Computed values

[DFT (r2SCAN)] AuNiSn8 (space group C222): ΔE_f = 0.01 eV per atom
[hybrid DFT (HSE06)] Ru2W3 (space group R-3m): theoretical band-gap energy = 0.00 eV
[DFT (r2SCAN)] Ba2Na3Se2Te2 (space group I4/mmm): ΔE_f = -1.32 eV per atom
[hybrid DFT (HSE06)] CuMo8 (space group I4/mmm): ΔE_f = 0.19 eV per atom
[r²SCAN+D3(BJ)] CdS3Sn2 (space group I4/mmm), I4/mmm order: theoretical band-gap energy = 0.00 eV
[DFT (PBEsol)] ScInAl2N4 (space group C2/m): G_Hill = 145.1 GPa, polycrystalline Young's modulus (Hill) = 357.7 GPa, VRH Poisson's ratio = 0.233, polycrystalline longitudinal sound velocity = 8.661 km/s, transverse wave speed c_T in a polycrystalline solid = 5.111 km/s
[r²SCAN+SOC] Hg5S2Se2Te (space group C2/m): DOS near E_F (about ±0.2 eV) = 0.318 states/eV per atom
[MACE-MPA-0 (machine-learned potential)] AlAuBa (space group Pnma): bulk modulus B = 29 GPa
[DFT (r2SCAN)] MoNb2Ru (space group Fm-3m) (remark: doubtful): mean Fermi velocity ⟨v_F⟩ = 4.057 10⁵ m/s
[r²SCANh] wurtzite-derived beta-CuGaO2, -2.4% biaxial strain in the (010) plane (remark: doubtful): theoretical E_g (direct) = 0.763 eV [experiment: unstrained CuGaO2 (Pna21): band gap 1.47 eV (powder, diffuse reflectance absorption edge)]
[EAM (force field)] CuCo3Ni2 (space group Amm2) (remark: without LO-TO splitting): highest Γ-point phonon frequency = 309 cm-1
[DFT (PBEsol)] AsCrPt6 (space group P4/mmm): mean atomic volume = 14.9 Å3/atom
[MACE-MPA-0 (machine-learned potential)] Ni3Ge4 (space group C2/m): bulk modulus B = 122 GPa
[DFT (PBEsol)] Zr2AlO (space group P63/mmc), on the lattice of Ti2AlO: bulk modulus B = 332 GPa
[TM] CdPbSe2 (space group P3m1), at 4 GPa: average electron effective mass = 0.73 m₀
[bond-order (force field)] zinc-blende CdSe (space group F-43m), +0.8% biaxial strain in the (110) plane: mean atomic volume = 27.9 Å3/atom [experiment: unstrained CdSe (P63mc): volume 28.05 Å³/atom (diffraction)]
[DFT (PBEsol)] Co4PdSc5 (space group P4/mmm), -1% biaxial strain in the (001) plane (remark: doubtful): energy difference ΔE with respect to the unstrained lattice = 2.029 meV/atom
[DFT (PBEsol)] FeMnTa4V2 (space group P4/mmm): mean atomic volume = 14.5 Å3/atom
[hybrid DFT (HSE06)] Ag2AlAuSc4 (space group R-3m): ΔE_f = -0.51 eV per atom
[DFT (r2SCAN)] CdMgSSe (space group Pmm2) (remark: doubtful: it includes the strain energy of another functional's geometry): ΔE_f = -1.18 eV per atom
[PBEsol+DMFT] Cu4MgMnZn2 (space group P4/mmm): largest screened d-shell local moment in the paramagnetic phase = 3.340 μB, maximum short-time (τ = 0) d-shell moment = 3.494 μB
[r²SCAN+SOC] Nb8Tl (space group I4/mmm): mean atomic volume = 18.5 Å3/atom
[PET-OMat-S (machine-learned potential)] Ni3Ag2IrCu9 (space group Cm): bulk modulus B = 151 GPa
[vdW-DF-C09] CaLa2Nb2O9 (space group I4/mmm) (remark: doubtful: it includes the strain energy of another functional's geometry): ΔE_f = -3.42 eV per atom